DFT results

crystal & space group & case & measured & functional & remark & result \\
\hline
GaB3N2Sb2 & Pm & - & - & rev-vdW-DF2 & - & DOS within ~0.2 eV of EF 0.263 states/eV per atom \\
Sn4SiGe3 & R3m & - & - & LDA & - & volume 27.9 Å^3/atom \\
hcp Al & P63/mmc & - & - & OFR2 & - & DOS within ~0.2 eV of EF 0.406 states/eV per atom; mean Fermi speed 14.73 10⁵ m/s; energy per atom referenced to the Pm-3n structure -55.34 meV/atom \\
AlN & Fm-3m & -2% uniaxial strain along [110] & AlN (F-43m): smallest direct gap = 5.93 eV (film, spectroscopic ellipsometry) & HSE & - & calculated minimum vertical band gap 7.456 eV; harmonic mean of the directional hole effective masses 0.562 m_0; energy difference ΔE with respect to the unstrained lattice 6.395 meV/atom; longitudinal stress in uniaxial tension (+) or compression (−) -12.61 GPa \\
HfTa2C & Cmmm & Cmmm-type order, 44% pairs of dissimilar atoms & - & BEEF-vdW & doubtful: it includes the strain energy of another functional's geometry & ΔEf -0.30 eV atom⁻¹ \\
Au7Ag2In2 & Immm & - & - & GGA-PBEsol & - & ΔEf -0.11 eV atom⁻¹ \\
NbAs & I41md & - & volume = 17.39 Å³/atom (diffraction) & r2SCAN-L & - & volume 17.8 Å^3/atom \\
BaLaC & P4/nmm & - & - & MACE-MPA-0 (machine-learned potential) & - & volume 32.0 Å^3/atom \\